crystal, symmetry, system, functional, atomic volume [Å^3/atom], observed
TlCrMo2O8 (thallium chromium molybdenum oxide), P-3m1, -, PBE+U, 18.1, -
CSi3, R3m, +2.4% biaxial strain in the (0001) plane, GGA-PBE, 15.4, -
CaPbSn2O6 (calcium lead tin oxide), P4/mmm, -, GGA-PBEsol, 13.3, -
cubic perovskite ZrBaO3, -, -2.4% strain applied along the [111] axis, rigid-ion Morse (force field), 14.6, unstrained ZrBaO3 (Pm-3m): volume 14.73 Å³/atom (diffraction)